Q: What does PBEsol give for NiAs-type MgS?
A: The average volume per atom is 17 Å³ per atom.
Experimentally, MgS (Fm-3m) has a volume of 17.61 Å³/atom (diffraction).

Task: estimate the vdW-DF3-opt1 result for CaC2 [P42/mnm].
Answer: average volume per atom 17 Å³ per atom
In the lab, CaC2 (P-1) shows a volume of 16.32 Å³/atom (diffraction).

Q: What does LDA give for FeAl [Cmcm]?
A: The E_f is -0.2 eV/atom.
In experiments on FeAl (Pm-3m), the formation enthalpy is -50 kJ/mol (thermochemical measurement).

Task: estimate the SevenNet-0 (machine-learned potential) result for ordered Hg₀.₂Cd₀.₈Se₀.₄Te₀.₆ [R3m].
Answer: C44 9.07 GPa, VRH Poisson's ratio 0.375, longitudinal wave velocity of the polycrystalline aggregate 2.910 km/s, polycrystalline transverse sound velocity 1.300 km/s and elastic Debye temperature θD 135.0 K

Task: estimate the SevenNet-l3i5 (machine-learned potential) result for ZrGeSb [P4/nmm] (+1% [001] uniaxial strain).
Answer: strain energy Es 0.910 meV/atom and applied uniaxial stress (σ > 0 for tension) 1.336 GPa

Q: What does HSEsol give for NbVN₂ [Pmm2] (superlattice with 1/1 periodicity)?
A: The calculated band gap is 0.0 eV.

Q: What does HSE06 give for TaAgAl [I4mm]?
A: The electronic DOS in a window of about ±0.2 eV centered on the Fermi energy is 0.369 states/eV per atom, the Fermi velocity averaged over the Fermi surface is 5.235 10⁵ m/s, the polycrystalline shear modulus in the Voigt-Reuss-Hill approximation is 47.71 GPa, the aggregate Young's modulus Y (VRH) is 128.4 GPa, the C11 is 266.0 GPa and the C12 is 57.25 GPa.

Q: What does HSE06 give for Zr₂VB₄ [Immm] (-2.4% (001) biaxial strain)?
A: The calculated band gap is 0.0 eV.

Task: estimate the MGGAC result for SrCuO₆I [P312].
Answer: magnetic moment 0.0 μ_B/atom

Task: estimate the LDA result for LaZr₂NbO₈ [I-4] (remark: doubtful: it includes the strain energy of another functional's geometry).
Answer: E_f -3.6 eV/atom

Task: estimate the HSE06 result for MnSiO3 [R-3] (+1.6% biaxial strain in the (0001) plane, other dimensions held) (remark: without LO-TO splitting).
Answer: maximum zone-center phonon frequency (no LO-TO splitting) 779 1/cm

Q: What does PET-OMAD-S (machine-learned potential) give for InAl₃N₃P [Pm]?
A: The compression modulus is 136 GPa.

Q: What does r2SCAN give for Pd₂B [Pnnm] (-3.6% (100) biaxial strain)?
A: The frequency of the lowest Γ-point optical mode (negative values denote imaginary frequencies) is 86.23 1/cm.

Q: What does HSE06 give for ZnPb3Sn2Te6 [C2/m]?
A: The calculated band gap is 0.5 eV.

Q: What does r2SCAN give for Rb₂MgO₂ [Ibam]?
A: The average volume per atom is 19 Å³ per atom.

Task: estimate the HSE06 result for PtNi2Si4 [R-3m].
Answer: frequency of the lowest Γ-point optical mode (negative values denote imaginary frequencies) 72.49 1/cm

Q: What does optPBE-vdW give for ordered CsBeBr₁.₅Cl₁.₅ [P1]?
A: The mixing enthalpy with respect to C2/m CsBeCl₃ and C2/m CsBeBr₃ is 0.266 meV/atom.

Task: estimate the r2SCAN+D3(BJ)-ATM result for hexagonal La₂O₃ (+1.5% [11-20] uniaxial strain).
Answer: mean high-frequency relative permittivity 4.450 and isotropically averaged refractive index n(λ → ∞) 2.110
As measured, unstrained La2O3 (P-3m1) has an electronic permittivity of 4 (refractive index squared) and a refractive index of 1.89 (at 2000 nm).

Q: What does r2SCAN give for Hf₂ZrNbN₄ [Pmmm]?
A: The calculated band gap is 0.0 eV.

Q: What does WC give for NaSbSe₂ [R-3m] (remark: doubtful: it includes the strain energy of another functional's geometry)?
A: The E_f is -0.6 eV/atom.

Task: estimate the RPA@PBEsol result for CuSi2 [Fm-3m] (remark: doubtful: it includes the strain energy of another functional's geometry).
Answer: E_f 0.3 eV/atom

Q: What does HSEsol give for MnFeNi₁₀ [C2/m]?
A: The calculated band gap is 0.0 eV.

Q: What does r2SCAN give for Mg₂ZnAs₂ [P3m1] (-0.75% (0001) biaxial strain)?
A: The average volume per atom is 20 Å³ per atom.

Q: What does EV93 give for TlCdBiCl₆ [P312]?
A: The mean high-frequency relative permittivity is 3.312, the isotropically averaged refractive index n(λ → ∞) is 1.820 and the linear birefringence (e-ray index minus o-ray index) is -0.077.